First-principles data

Q: What does r2SCAN give for tetragonal Ni4P3Sr [P4/mmm, No. 123]?
A: The volume is 15 Å³ per atom.

Task: estimate the r2SCAN result for Hf5Co2Sb2 [Cmcm] (no spin).
Answer: volume 20 Å³ per atom

Task: estimate the r2SCAN+rVV10 result for orthorhombic As4Rb2SiZn3 [Ibam, No. 72].
Answer: volume 24 Å³ per atom

Q: What does r2SCAN give for monoclinic As6NiRh [C2/m, No. 12]?
A: The volume is 19 Å³ per atom.

Q: What does r2SCAN give for monoclinic I2Se2V [C2/m, No. 12]?
A: The volume is 32 Å³ per atom.

Task: estimate the r2SCAN result for rhombohedral BaCuSiSr [R3m, No. 160].
Answer: volume 34 Å³ per atom

Q: What does r2SCAN give for monoclinic Ca2O6RuTi [P2_1/c, No. 14]?
A: The volume is 11 Å³ per atom.

Q: What does r2SCAN give for CdGeN2 [I-42d]?
A: The volume is 13 Å³ per atom.

Q: What does LDA give for Ti4ZnGe7 [I-4m2]?
A: The volume is 15 Å³ per atom.

Q: What does r2SCAN+D4 give for trigonal CuS4Ta2 [P3m1, No. 156]?
A: The volume is 18 Å³ per atom.

Task: estimate the r2SCAN+D4 result for rhombohedral Bi2Te3 [R-3m].
Answer: volume 35 Å³ per atom
As measured, it has a volume of 33.87 Å³/atom (diffraction).

Q: What does HSE06 give for hexagonal O26Si4Sr3Ta6 [P-62m, No. 189]?
A: The volume is 14 Å³ per atom.
In experiments on it, the volume is 13.47 Å³/atom (diffraction).

Task: estimate the r2SCAN result for orthorhombic ordered Mg0.8Zn0.2Se [Cmc2_1, No. 36].
Answer: volume 26 Å³ per atom

Q: What does HSE06 give for triclinic AlIn17Mo3O36 [P1, No. 1]?
A: The volume is 12 Å³ per atom.

Task: estimate the r2SCAN result for monoclinic Ga3Ni2Sr3 [C2/m, No. 12].
Answer: volume 24 Å³ per atom

Q: What does r2SCAN0 give for rhombohedral B16MgO48Sr7Zr8 [R-3, No. 148] (no spin)?
A: The volume is 12 Å³ per atom.

Q: What does PBEsol give for tetragonal Ga2LaRh2 [P4/nmm, No. 129]?
A: The volume is 18 Å³ per atom.

Q: What does r2SCAN give for La3Pd4Ge4 [Immm]?
A: The volume is 21 Å³ per atom.

Task: estimate the r2SCAN+U+rVV10 result for GaCrO3 [P21/m].
Answer: volume 11 Å³ per atom

Task: estimate the r2SCAN result for hexagonal GaInS3 [P6_1, No. 169].
Answer: volume 24 Å³ per atom

Task: estimate the r2SCAN result for SrCuO2 [Cmcm].
Answer: volume 14 Å³ per atom

Task: estimate the r2SCAN+rVV10 result for monoclinic ordered GeSe0.5S0.5 [P2_1/m, No. 11].
Answer: volume 22 Å³ per atom

Q: What does HSE06 give for hexagonal Ca2CuP3Zn2 [P6_3/mmc, No. 194]?
A: The volume is 19 Å³ per atom.
In experiments on it, the volume is 19.04 Å³/atom (diffraction).

Task: estimate the r2SCAN result for hexagonal AlGa3Ti5 [P6_3/mcm, No. 193].
Answer: volume 16 Å³ per atom